With DFT-PBE, we obtain for ordered SrHf0.5Zr0.5O3 in Pmna a crystal density of 6.392 g/cm3, an average distance from each atom to its closest neighbor of 2.182 angstrom, a lattice parameter along the a axis of 5.846 angstrom, a b-axis lattice constant of 8.213 angstrom and a lattice constant c of 5.854 angstrom. With DFT-PBE, we obtain for NbP in I41md (at 2 GPa) (remark: without LO-TO splitting) an ω_max(Γ) of 386 cm^-1. In experiments on NbP (non-centrosymmetric body-centred tetragonal (NbAs type), I41md) at ambient pressure, the highest zone-centre phonon is 389.2 cm⁻¹ (single crystal, 300 K, polarized micro-Raman). With DFT-PBEsol, we obtain for Pb2HfTaO6 in Fm-3m a formation energy per atom of -2.38 eV atom⁻¹. With DFT-PBEsol, we obtain for FeNiO2 in C2/m (-2.25% axial strain in the [010] direction) a volume per atom of 9.0 Å³ per atom. Calculations on tin disulfide (SnS2) in Fd-3m (under biaxial strain of +1.5% in the (001) plane) with DFT-PBE (remark: doubtful) yield a hole conductivity effective mass (directional harmonic mean) of 1.018 m_0. Calculations on ordered Ge1.5Si1.5N4 in R3 (-3.6% (0001) biaxial strain, out-of-plane dimension fixed) with HSE06@PBE yield a computed energy gap of 5.05 eV. Calculations on InBN2 in R3m (4 GPa) with HSE06@PBE yield a computed energy gap of 1.85 eV. Calculations on Au4AgIn2Sn in Pmm2 with DFT-PBEsol yield an average DOS within approximately ±0.2 eV of the Fermi level of 0.323 states/eV per atom. Calculations on PbOS in P4/nmm with LDA (VWN) yield an average DOS within approximately ±0.2 eV of the Fermi level of 0.769 states/eV per atom. Calculations on Mo2Se3Te in P3m1 (-0.5% uniaxial strain along [11-20]) with PBE+D3(BJ) yield a volume per atom of 20.7 Å³ per atom. Calculations on ordered In0.75Ga0.25P0.75As0.25 in Pmm2 (under biaxial strain of +1.2% in the (001) plane) with PET-OMat-S+D3(BJ) (machine-learned potential) yield an E_strained − E_unstrained of 1.893 meV/atom and a mean in-plane normal stress in the tension-positive convention of 1.010 GPa. With rSCAN, we obtain for Be3CdO4 in Pm (on the lattice of Be3ZnO4) a computed energy gap of 3.08 eV. With DFT-PBEsol, we obtain for NaBaZrNbO6 in F-43m a volume per atom of 13.5 Å³ per atom. With revPBE+D3(BJ)-ATM, we obtain for ScSbO4 in I-4 an average electron effective mass of 1.28 m_0. With DFT (r2SCAN), we obtain for TiTaAl2 in C2/m (uniaxial [010] strain of +1.5%, laterally clamped) a computed energy gap of 0.00 eV. Calculations on CuV2As2O10 in P21/c with PBE+U yield a lattice parameter along the a axis of 6.706 angstrom, a b-axis lattice constant of 7.691 angstrom, a lattice constant c of 7.388 angstrom and a ∠(a, c) of the conventional cell of 90.80 °. With DFT (LDA), we obtain for Mg2PbP2 in P-4m2 a volume per atom of 20.9 Å³ per atom. With PBE+SOC, we obtain for Mo2GeC in P3m1 an average vF of 1.565 10⁵ m/s. Calculations on MgHg2PbS4 in P3m1 with DFT-PBEsol yield a volume per atom of 26.7 Å³ per atom. With DFT-PBE, we obtain for Mo2SbS2 in P21/m (uniaxial [001] strain of -3%, laterally clamped) an average distance from each atom to its closest neighbor of 2.458 angstrom, a smallest first-neighbour distance of molybdenum of 2.362 angstrom and a first-shell Mo bond distance (max.) of 2.860 angstrom. With revPBE, we obtain for WFe in Cmmm (+1% axial strain in the [001] direction) an average DOS within approximately ±0.4 eV of the Fermi level of 0.733 states/eV per atom and a largest single-site spin moment (m_max) of 2.081 Bohr magnetons. With DFT (r2SCAN), we obtain for Al in Fm-3m (+1% biaxial strain in the (001) plane) a volume per atom of 16.1 Å³ per atom. In experiments on unstrained Al (Fm-3m), the volume is 16.60 Å³/atom (diffraction). With DFT (r2SCAN), we obtain for NaLaGe2O6 in I-42m (remark: doubtful) a hole conductivity effective mass (directional harmonic mean) of 1.653 m_0. Calculations on AuAlAsI in R3m with DFT-PBE yield a crystal density of 6.177 g/cm3, an average distance from each atom to its closest neighbor of 2.514 angstrom, a lattice parameter along the a axis of 4.184 angstrom, a lattice constant c of 22.65 angstrom and a first-shell ⟨d⟩ at the I site of 2.705 angstrom. With DFT (LDA), we obtain for aluminum monosulfide (AlS) in I4/mcm (2 GPa) (remark: doubtful) an average DOS within approximately ±0.2 eV of the Fermi level of 0.062 states/eV per atom. With DFT-PBEsol, we obtain for CsAlSiO4 in P63 an average electron effective mass of 0.42 m_0. Calculations on ZrGeO4 in Cmmm with r²SCAN+D3(BJ) yield a bulk modulus B of 234 GPa. As measured, ZrGeO4 (I41/a) has a bulk modulus of 238 GPa (high-pressure angle-dispersive powder X-ray diffraction). Calculations on a two-dimensional crystal of bismuth sulfide (Bi2S3) (in-plane εxx = εyy = +2.4%) with rSCAN yield an E_vac − E_VBM of 6.77 eV. Calculations on AuBe in R-3m with DFT (LDA) yield a formation energy per atom of 0.09 eV atom⁻¹. Calculations on MnFeNi2 in P4/mmm with MEAM (force field) yield a volume per atom of 11.6 Å³ per atom. Calculations on HfZr2CrN4 in C2/m with DFT (r2SCAN) yield a crystal density of 8.679 g/cm3, an average distance from each atom to its closest neighbor of 2.186 angstrom, a lattice parameter along the a axis of 10.57 angstrom, a b-axis lattice constant of 3.162 angstrom, a lattice constant c of 5.445 angstrom and a ∠(a, c) of the conventional cell of 99.62 °. Calculations on Ca5ZnO6 in P-6m2 (under biaxial strain of +1.5% in the (0001) plane) with PET-OMat-S (machine-learned potential) yield an E_strained − E_unstrained of 3.525 meV/atom and a mean in-plane normal stress in the tension-positive convention of 2.253 GPa.